First-principles data

## Nb3NiO8 in Cm
r²SCAN results
lattice parameter a: 12.33 Å
b lattice parameter: 3.963 Å
lattice constant c: 6.709 Å
density: 4.925 g/cm^3
average nearest-neighbor distance ⟨d_NN⟩: 1.915 Å
conventional-cell β: 106.8 degrees

## InGaAlN3 in Pmm2, Pmm2 order with 20% unlike pairs
r²SCAN results
lattice parameter a: 3.262 Å
b lattice parameter: 3.261 Å
lattice constant c: 13.92 Å
density: 5.686 g/cm^3
average nearest-neighbor distance ⟨d_NN⟩: 1.984 Å

## monoclinic La3Y3P2As4 in C2, +1.5% strain applied along the [010] axis
r²SCAN results
lattice parameter a: 7.292 Å
b lattice parameter: 12.85 Å
lattice constant c: 7.291 Å
density: 5.400 g/cm^3
average nearest-neighbor distance ⟨d_NN⟩: 2.946 Å
shortest center-to-vertex distance in the As coordination polyhedron: 2.925 Å

## hexagonal Sc2Mn3Fe in P6_3/mmc
GGA-PBEsol results
lattice parameter a: 4.754 Å
lattice constant c: 8.135 Å
density: 6.478 g/cm^3
average nearest-neighbor distance ⟨d_NN⟩: 2.505 Å

## rhombohedral Sr3BiO6 in R-3, -0.5% strain applied along the [0001] axis
r²SCAN results
lattice parameter a: 6.228 Å
lattice constant c: 14.73 Å
density: 5.718 g/cm^3
average nearest-neighbor distance ⟨d_NN⟩: 2.214 Å
shortest center-to-vertex distance in the Bi coordination polyhedron: 2.101 Å
distance from Bi to its farthest first-shell neighbor: 2.101 Å

## orthorhombic Li5NBr2 in Immm
HSE results
lattice parameter a: 3.883 Å
b lattice parameter: 6.018 Å
lattice constant c: 11.73 Å
density: 2.527 g/cm^3
average nearest-neighbor distance ⟨d_NN⟩: 2.101 Å
expt.: a = 6.024, b = 11.796, c = 3.907 Å (powder X-ray diffraction, on the paper's own axes)

## hexagonal Zr3Hf3GeSi2 in P-62m
r²SCAN results
lattice parameter a: 7.331 Å
lattice constant c: 3.761 Å
density: 8.896 g/cm^3
average nearest-neighbor distance ⟨d_NN⟩: 2.770 Å

## SrMnP in P4/nmm, at 4.5 GPa
GGA-PBEsol results
lattice parameter a: 3.700 Å
lattice constant c: 8.566 Å
density: 4.915 g/cm^3
average nearest-neighbor distance ⟨d_NN⟩: 2.497 Å

## PbB2ZrO6 in R-3, at 4 GPa
HSE results
lattice parameter a: 5.046 Å
lattice constant c: 16.36 Å
density: 5.746 g/cm^3
average nearest-neighbor distance ⟨d_NN⟩: 1.560 Å
shortest center-to-vertex distance in the Pb coordination polyhedron: 2.572 Å
distance from Pb to its farthest first-shell neighbor: 2.572 Å

## C20H10N2 in P-1, at 1.5 GPa
r2SCAN+D3(BJ) results
lattice parameter a: 3.628 Å
b lattice parameter: 12.30 Å
lattice constant c: 13.12 Å
density: 1.585 g/cm^3
average nearest-neighbor distance ⟨d_NN⟩: 1.170 Å
shortest center-to-vertex distance in the H coordination polyhedron: 1.078 Å
expt.: C20H10N2 (P-1): a = 3.79, b = 12.861, c = 13.503 Å (100 K, X-ray diffraction, on the paper's own axes)

## monoclinic Ba2Si3O8 in P2_1, +1.5% (001) biaxial strain
r²SCAN results
lattice parameter a: 12.66 Å
b lattice parameter: 4.763 Å
lattice constant c: 13.84 Å
density: 3.884 g/cm^3
average nearest-neighbor distance ⟨d_NN⟩: 1.776 Å
shortest center-to-vertex distance in the O coordination polyhedron: 1.580 Å
expt.: unstrained Ba2Si3O8 (phase not stated): density = 3.93 g/cm³ (given as specific gravity)

## tetragonal MnPt3 in P4/mmm, +1.6% (001) biaxial strain
GGA-PBEsol results
lattice parameter a: 2.784 Å
lattice constant c: 7.514 Å
density: 18.26 g/cm^3
average nearest-neighbor distance ⟨d_NN⟩: 2.673 Å
shortest center-to-vertex distance in the Pt coordination polyhedron: 2.636 Å
distance from Pt to its farthest first-shell neighbor: 2.808 Å

## orthorhombic Zr3Ga3Al2 in Pmmm, +0.75% (100) biaxial strain
r²SCAN results
lattice parameter a: 3.997 Å
b lattice parameter: 4.235 Å
lattice constant c: 8.651 Å
density: 6.086 g/cm^3
average nearest-neighbor distance ⟨d_NN⟩: 2.842 Å
shortest center-to-vertex distance in the Ga coordination polyhedron: 2.780 Å

## monoclinic SbIn3S6 in P2_1/m
r²SCAN results
lattice parameter a: 10.77 Å
b lattice parameter: 3.879 Å
lattice constant c: 12.63 Å
density: 4.564 g/cm^3
average nearest-neighbor distance ⟨d_NN⟩: 2.508 Å
conventional-cell β: 114.8 degrees

## Ru2Ni3Al3Si2 in Amm2, +1% biaxial strain in the (001) plane
r²SCAN results
lattice parameter a: 2.952 Å
b lattice parameter: 4.081 Å
lattice constant c: 20.13 Å
density: 7.058 g/cm^3
average nearest-neighbor distance ⟨d_NN⟩: 2.446 Å
shortest center-to-vertex distance in the Al coordination polyhedron: 2.490 Å

## Zr2Si in Pnma, +2.4% biaxial strain in the (001) plane
r²SCAN results
lattice parameter a: 7.278 Å
b lattice parameter: 3.980 Å
lattice constant c: 8.470 Å
density: 5.700 g/cm^3
average nearest-neighbor distance ⟨d_NN⟩: 2.771 Å
shortest center-to-vertex distance in the Zr coordination polyhedron: 2.713 Å
expt.: unstrained Zr2Si (I4/mcm): density = 5.8 g/cm³

## monoclinic YCuSnS3 in P2_1/m, +3% (001) biaxial strain
HSE results
lattice parameter a: 4.143 Å
b lattice parameter: 10.56 Å
lattice constant c: 6.577 Å
density: 4.434 g/cm^3
average nearest-neighbor distance ⟨d_NN⟩: 2.465 Å
shortest center-to-vertex distance in the Sn coordination polyhedron: 2.667 Å

## triclinic C12H10CuN12 in P-1
r2SCAN+D3(BJ) results
lattice parameter a: 6.250 Å
b lattice parameter: 7.076 Å
lattice constant c: 9.205 Å
density: 1.768 g/cm^3
average nearest-neighbor distance ⟨d_NN⟩: 1.168 Å
shortest center-to-vertex distance in the H coordination polyhedron: 1.009 Å

## Hf3SSeTe4 in P3m1, at 8 GPa
r2SCAN+D3(BJ) results
lattice parameter a: 3.696 Å
lattice constant c: 18.20 Å
density: 8.924 g/cm^3
average nearest-neighbor distance ⟨d_NN⟩: 2.698 Å
shortest center-to-vertex distance in the S coordination polyhedron: 2.503 Å
distance from S to its farthest first-shell neighbor: 2.503 Å

## MnPt3Ni4 in P4/mmm, -1% biaxial strain in the (001) plane
GGA-PBEsol results
remark: not the ground state
lattice parameter a: 2.658 Å
lattice constant c: 14.12 Å
density: 14.56 g/cm^3
average nearest-neighbor distance ⟨d_NN⟩: 2.559 Å
shortest center-to-vertex distance in the Pt coordination polyhedron: 2.599 Å
distance from Pt to its farthest first-shell neighbor: 2.658 Å

## monoclinic Y4CNS2 in P2/m, -0.8% (001) biaxial strain
r²SCAN results
lattice parameter a: 6.303 Å
b lattice parameter: 3.643 Å
lattice constant c: 6.653 Å
density: 5.108 g/cm^3
average nearest-neighbor distance ⟨d_NN⟩: 2.559 Å
shortest center-to-vertex distance in the N coordination polyhedron: 2.489 Å

## trigonal K2MgCoH6 in P-3m1, at 5 gigapascals
r²SCAN results
lattice parameter a: 5.400 Å
lattice constant c: 4.668 Å
density: 2.359 g/cm^3
average nearest-neighbor distance ⟨d_NN⟩: 1.845 Å
shortest center-to-vertex distance in the K coordination polyhedron: 2.629 Å
distance from K to its farthest first-shell neighbor: 2.712 Å

## monoclinic ScBiO3 in Cc, -0.75% strain applied along the [001] axis
GGA-PBEsol results
lattice parameter a: 9.852 Å
b lattice parameter: 5.795 Å
lattice constant c: 9.945 Å
density: 7.444 g/cm^3
average nearest-neighbor distance ⟨d_NN⟩: 2.104 Å
shortest center-to-vertex distance in the Bi coordination polyhedron: 2.189 Å

## trigonal Li14MnCuO9 in P3, +2% (0001) biaxial strain
r²SCAN results
lattice parameter a: 5.862 Å
lattice constant c: 7.816 Å
density: 2.567 g/cm^3
average nearest-neighbor distance ⟨d_NN⟩: 1.916 Å
distance from Li to its farthest first-shell neighbor: 2.526 Å
relative change in the (0001) interplanar spacing: -1.521 %

## tetragonal MgCdCo2Ni2In2 in P-4m2, at 4 gigapascals
GGA-PBEsol results
lattice parameter a: 4.265 Å
lattice constant c: 6.103 Å
density: 8.998 g/cm^3
average nearest-neighbor distance ⟨d_NN⟩: 2.614 Å
shortest center-to-vertex distance in the Ni coordination polyhedron: 2.606 Å
distance from Ni to its farthest first-shell neighbor: 2.638 Å

## Al6NP4As in P3m1, at 8 GPa
HSE results
lattice parameter a: 3.674 Å
lattice constant c: 18.18 Å
density: 2.928 g/cm^3
average nearest-neighbor distance ⟨d_NN⟩: 2.205 Å
shortest center-to-vertex distance in the Al coordination polyhedron: 1.856 Å
distance from Al to its farthest first-shell neighbor: 2.363 Å

## monoclinic LiCdInSe3 in Cm
HSE results
lattice parameter a: 14.11 Å
b lattice parameter: 4.237 Å
lattice constant c: 6.027 Å
density: 4.799 g/cm^3
average nearest-neighbor distance ⟨d_NN⟩: 2.562 Å
conventional-cell β: 115.2 degrees

## orthorhombic UPt in Cmcm, +1.2% (001) biaxial strain
GGA-PBEsol results
remark: doubtful: a label or description may not fit the structure that was computed
lattice parameter a: 4.482 Å
b lattice parameter: 9.296 Å
lattice constant c: 3.903 Å
density: 17.69 g/cm^3
average nearest-neighbor distance ⟨d_NN⟩: 2.643 Å
shortest center-to-vertex distance in the U coordination polyhedron: 2.643 Å
expt.: UPt (Cmcm): a = 3.703, b = 10.792, c = 4.391 Å (diffraction, on the paper's own axes)

## tetragonal CsO2, +1.2% (001) biaxial strain
r²SCAN results
lattice parameter a: 4.421 Å
lattice constant c: 7.239 Å
density: 3.870 g/cm^3
average nearest-neighbor distance ⟨d_NN⟩: 1.877 Å
shortest center-to-vertex distance in the O coordination polyhedron: 1.342 Å
distance from O to its farthest first-shell neighbor: 1.342 Å
expt.: unstrained CsO2 (C11, CaC2 type, I4/mmm): a = 6.25 Å (face-centred tetragonal cell); unstrained CsO2 (C11a, I4/mmm): density = 3.77 g/cm³

## trigonal Ti6Al2O in P-3m1
r²SCAN results
lattice parameter a: 5.783 Å
lattice constant c: 4.674 Å
density: 4.380 g/cm^3
average nearest-neighbor distance ⟨d_NN⟩: 2.260 Å
shortest center-to-vertex distance in the Ti coordination polyhedron: 2.098 Å
distance from Ti to its farthest first-shell neighbor: 2.098 Å

## rhombohedral Mg2CoZn3 in R-3m
r²SCAN results
lattice parameter a: 5.022 Å
lattice constant c: 12.22 Å
density: 5.668 g/cm^3
average nearest-neighbor distance ⟨d_NN⟩: 2.624 Å
shortest center-to-vertex distance in the Co coordination polyhedron: 2.500 Å
distance from Co to its farthest first-shell neighbor: 2.500 Å

## SrRu2Ge2 in I4/mmm
r²SCAN results
lattice parameter a: 4.319 Å
lattice constant c: 10.33 Å
density: 7.497 g/cm^3
average nearest-neighbor distance ⟨d_NN⟩: 2.616 Å